First-principles data

Q: What does DFT (r2SCAN) give for B2 CoAl?
A: The volume is 11.2 Å³/atom.

Q: What does DFT-PBEsol give for Nb2Mo3 [R-3m]?
A: The phonon-limited resistivity at 300 K is 5.2 μΩ cm.

Q: What does DFT-PBE give for HgZn2Se2Te [No. 156]?
A: The bulk modulus is 47 GPa.

Task: estimate the DFT-PBEsol result for sinoite (Si2N2O) (uniaxially strained by +3% along [010]).
Answer: longest distance from Si to its first shell of neighbours 1.746 Å and mean transverse strain -0.544 %

As measured, GaP (sphalerite, F-43m) at ambient pressure has a hole mass of 0.67 m_e.
Q: What does WC give for zinc-blende GaP [F-43m] (at 8 GPa)?
A: The hole mass (harmonic mean over directions) is 0.227 m_e.

Task: estimate the DFT-PBEsol result for SrAlSiH [No. 156].
Answer: elastic constant C13 25.25 GPa, elastic constant C33 59.35 GPa, elastic constant C44 44.67 GPa, Poisson's ratio (Hill average) 0.187, longitudinal speed of sound in a polycrystal 5.890 km/s and transverse speed of sound in a polycrystal 3.656 km/s

Q: What does PET-OMAD-S (machine-learned potential) give for NbO [No. 221] (pressurized to 6 GPa) (remark: without LO-TO splitting)?
A: The top optical phonon is 515 cm-1.

Measurements on CsCl (Pm-3m) find a highest zone-centre phonon of 101 cm⁻¹ (film, far-infrared transmission).
Task: estimate the DFT-PBEsol result for CsCl [No. 216] (remark: without LO-TO splitting).
Answer: top optical phonon 112 cm-1